Formula & Space group & Method & Remark & Average volume per atom [Å^3/atom] & experiment \\
\hline
TaNiB$_{2}$ & Pnma & r2SCAN & - & 9 & volume 9.58 Å³/atom (diffraction) \\
KPb & P4/mmm & PBE & - & 36 & KPb (I41/acd): volume 39.21 Å³/atom (diffraction) \\
Ca$_{2}$ZnCoSi$_{4}$O$_{12}$ & C2 & PBEsol & - & 11 & - \\
TiTaC$_{2}$ & R$\bar{3}$m & PBEsol & - & 10 & - \\
tetragonal strontium titanium trioxide & - & rigid-ion Morse (force field) & doubtful & 12 & volume 11.84 Å³/atom (diffraction) \\
Tl$_{2}$Ga$_{2}$Se$_{2}$TeS & Fmm2 & PBE & - & 29 & - \\
ZnHgSSe & R3m & Stillinger-Weber (force field) & - & 24 & - \\
Ca$_{2}$HgSn & I4/mmm & PBE & - & 28 & - \\